Computed values

Task: estimate the hybrid DFT (HSE06) result for Ba3HfO15Ta4 in P4/mbm.
Answer: computed smallest direct band-gap energy Eg,dir 3.82 eV and computed band gap with SOC 3.79 eV

Q: What does r²SCAN+U give for BeF5MnNa in C2/c?
A: The ΔEf is -3.19 eV atom⁻¹.

Q: What does DFT (r2SCAN) give for a (01-12) slab of Al2C3Hf5 in R-3m?
A: The surface energy σ is 2.02 J m-2.

Experiment gives Y2Cu2O5 (Pna21) a formation enthalpy of -2210 kJ/mol (powder, 298.15 K).
Task: estimate the r²SCAN+U result for Y2Cu2O5 in Pna21.
Answer: ΔEf -2.54 eV atom⁻¹

Q: What does HSE06, as a correction to r²SCAN+rVV10 give for a (01-18) slab of CdInSbTe in R3m?
A: The ionisation energy (IE) of the most stable crystal face calculated with HSE06 is 5.13 eV and the EA (HSE06) is 4.13 eV.

Q: What does DFT (r2SCAN) give for a (101) slab of V-phase Ni4Si7Ti4 (nonmagnetic calculation)?
A: The surface energy σ is 1.98 J m-2.

Q: What does r²SCAN0 give for Be35MoO36 in P3m1?
A: The net magnetization is 0.00 μ_B/atom.

Experimentally, Ba2O8Si2V (P4bm) has a volume of 14.53 Å³/atom (diffraction).
Task: estimate the DFT (r2SCAN) result for fresnoite-type Ba2O8Si2V.
Answer: atomic volume 14.5 Å³ per atom

Task: estimate the DFT (r2SCAN) result for Al2Sc2Si2W3 in Pnma.
Answer: crystal density 8.53 g/cc, E_coh 5.80 eV atom⁻¹ and density of states at the Fermi level 0.201 per eV per atom

Task: estimate the DFT (r2SCAN) result for the (11-2) surface of Y2PtGe in P21/m.
Answer: surface energy σ 1.11 J m-2

Q: What does DFT (r2SCAN) give for the (111) surface of Sc5Zr5Ga6 in Amm2?
A: The surface energy σ is 1.69 J m-2.

Q: What does rev-vdW-DF2 give for ClIrNd in R-3m?
A: The elongation ratio of the Wulff shape is 1, the flatness of the Wulff construction is 9.27, the percentage of total facet area from the dominant form in the equilibrium morphology is 83 %, the weighted surface energy of the Wulff shape is 0.29 J m-2 and the sphericity Ψ of the equilibrium particle shape is 0.46.

Q: What does DFT (r2SCAN) give for γ′-AlCu3?
A: The lowest formation energy of an AB + BA antisite defect pair is 0.52 eV.

Experimentally, La2Rh7 (P63/mmc) has a volume of 17.63 Å³/atom (diffraction).
Q: What does DFT (r2SCAN) give for La2Rh7 in R-3m?
A: The atomic volume is 17.8 Å³ per atom.

Task: estimate the DFT (r2SCAN) result for MgO6Ti2Zn in R3.
Answer: net magnetization 0.00 μ_B/atom

Q: What does r²SCAN+U give for a (010) slab of beta′-MoO3 in P2_1/c?
A: The surface energy σ is 0.30 J m-2.